First-principles data

Calculations on the indium gallium antimonide InGa₃Sb₄ (P-4m2, No. 115) with GGA-PBEsol yield a bulk modulus B of 49 GPa.

Calculations on cubic calcium titanate (Pm-3m, No. 221) with revTPSS yield a bulk modulus B of 183 GPa. In experiments on CaTiO3 (Pnma), the bulk modulus is 175 GPa (ultrasonic interferometry).

Calculations on Nb4As3P (P1) (P1 order with 50% unlike pairs) with SevenNet-0 (machine-learned potential) yield a bulk modulus B of 145 GPa.

Calculations on MoRhAl intermetallic (Pmmm, No. 47) with SevenNet-0 (machine-learned potential) yield a bulk modulus B of 159 GPa.